Computed values

compound, symmetry, system, method, remark, result, measured
ordered In0.5Ga0.5Sb, P3m1, "(11-20) facet, slab thickness = 4.5 Å", SCAN, -, ionization energy 5.19 eV, -
BiNbC2, R3m, "two-dimensional (2D) nanosheet, 3 monolayers", r2SCAN+rVV10, doubtful, workfunction 5.88 eV, -
MgYTl, P-62m, "(10-10) surface, 19.6 Å film", r²SCAN, -, density of states within about 0.2 eV of the Fermi energy 0.441 states/eV per atom, -
GaAlNP, P3m1, -, PET-MAD-S 1.6 (machine-learned potential), -, elastic tensor component C44 56.03 GPa; Poisson's ratio (Voigt–Reuss–Hill average) 0.271; Vickers hardness (empirical model) 9.635 GPa; isotropic aggregate VP 7.250 km/s; S-wave velocity of the polycrystalline material 4.066 km/s; elastic Debye temperature θD 543.4 K, -
InGa2AlO6, Cm, "neutral Vac_{O} defect (next to 1 Al, 2 Ga and 1 In), relative to the pure elements, supercell of 30 atoms", GGA-PBEsol, -, ΔEf 3.68 eV, -
L12 Fe3Ni, -, -, GGA-PBEsol, -, density of states within about 0.2 eV of the Fermi energy 1.334 states/eV per atom; mean magnitude of the group velocity on the Fermi surface 2.583 10⁵ m/s; highest spin magnetic moment among all atomic sites 2.316 Bohr magnetons, -
Nb2WMo2, C2/m, "(110) facet, slab thickness = 12.7 Å", GGA-PBEsol, -, surface energy σ 3.20 J/m², -
Be3ZnO4, Amm2, -, GGA-PBE, -, V/N 8.6 Å³/atom, -
ilmenite-type LiTaO3, -, "neutral Li_{i} defect, 40-atom supercell", TPSS, -, calculated largest gap near EF 4.284 eV; calculated E_gap (HOMO-LUMO) 0.000 eV, undoped LiTaO3 (R3c): band gap 4.6 eV
GaAl4AsSb4, P1, "(010) facet, slab thickness = 4.3 Å", HSE06@PBE, -, ionization energy 5.54 eV, -
chalcopyrite LiInTe2, I-42d, "neutral Li vacancy, 32-atom cell, from the pure elements", PET-OMat-S+D3(BJ) (machine-learned potential), -, ΔEf 2.26 eV, -
ordered Ga0.5Al0.5As, -, "slab model of the (11-20) surface, around 8 Å thick, {110} surface in the parent cubic setting, substitutional Sb on the outermost As sites", GGA-PBEsol, -, calculated electronic band gap 0.42 eV, -
LaCo2B2, I4/mmm, "neutral B vacancy, 25-atom cell", GGA-PBEsol, -, density of states within about 0.4 eV of the Fermi energy 0.584 states/eV per atom, -
GaN, -, "slab model of the (110) surface, film thickness ~8 Å", WC, -, electron affinity (EA) 3.95 eV, -
cubic NiO, -, "(001) facet, slab thickness = 6.3 Å", MACE-MPA-0 (machine-learned potential), not the ground state, surface energy σ 1.49 J/m², -
Cd2ZnS2Se, Imm2, "(010) surface, 12.2 Å film", GGA-PBE, -, ionization energy 5.70 eV, -
Ge2N2O, Cmc21, "(010) surface, 8.8 Å film", GGA-PBE, -, calculated electronic band gap 1.56 eV, -
InN, -, "slab model of the (11-20) surface, approximately 7 Å thick, with Ga on the outermost In sites", GGA-PBEsol, -, calculated electronic band gap 0.82 eV, -
HfZrS2Te2, Pm, "two-dimensional (2D) nanosheet, 2 monolayers", LDA (VWN), "doubtful: the k-mesh, or the interpolation on it, may be too coarse", density of states within about 0.2 eV of the Fermi energy 0.214 states/eV per atom, -
Ag3Sb, Pmmn, "neutral Vac_{Sb} defect, 32-atom supercell", GGA-PBE, -, mean outward displacement of first-shell atoms from the defect site -0.084 Å; max. displacement of host atoms 0.167 Å, -
3R-MoSSe, R3m, -, PET-OMAD-S+D3(BJ) (machine-learned potential), -, formation energy per atom -0.90 eV atom⁻¹, -
ilmenite CdSnO3, R-3, "(11-20) facet, slab thickness = 11.0 Å", GGA-PBEsol, -, mean nearest-neighbour distance 2.069 Å; separation of the film's two opposite outermost atomic planes 10.10 Å; shortest nearest-neighbor distance 1.991 Å, -
Bi3SbTe6, -, "neutral Sb_{Bi} defect (site 1 of 3) in a sheet, 20-atom supercell", GGA-PBE, -, thickness d from the bottommost to the topmost atom 7.497 Å; mean outward displacement of first-shell atoms from the defect site -0.056 Å; max. displacement of host atoms 0.081 Å, -
InGaAl2Sb4, P222, -, GGA-PBEsol, -, cell parameter a 3.132 Å; lattice constant b 7.782 Å; cell length c 7.843 Å, -
BaNi2P2, I4/mmm, "(100) facet, slab thickness = 4.0 Å", GGA-PBE, -, surface energy σ 0.72 J/m², -
HfSe2, -, sheet, GGA-PBEsol, -, density of states within about 0.4 eV of the Fermi energy 0.152 states/eV per atom, -
wurtzite CdTe, -, "(10-10) facet, slab thickness = 4.0 Å", MS2, -, electron affinity (EA) 3.45 eV, "CdTe (cubic, F-43m): electron affinity 4.28 eV"
rhombohedral Sb, R-3m, "(10-11) facet, slab thickness = 14.4 Å", optB86b-vdW, -, density of states within about 0.2 eV of the Fermi energy 0.181 states/eV per atom, -
ordered Mg0.75Zn0.25O, Pm-3m, -, GGA-PBE, -, V/N 9.8 Å³/atom, -
Pb2TiSnO6, R3m, -, GGA-PBE, -, V/N 13.5 Å³/atom, -
InGaSe2, P63mc, "sheet, 4 layers", PET-OMAD-S+D3(BJ) (machine-learned potential), -, cleavage energy 0.50 J/m², -
ZrCuSiP, P4/nmm, -, GGA-PBEsol, -, cell parameter a 3.563 Å; cell length c 9.356 Å, "a = 3.566, c = 9.421 Å (powder X-ray diffraction)"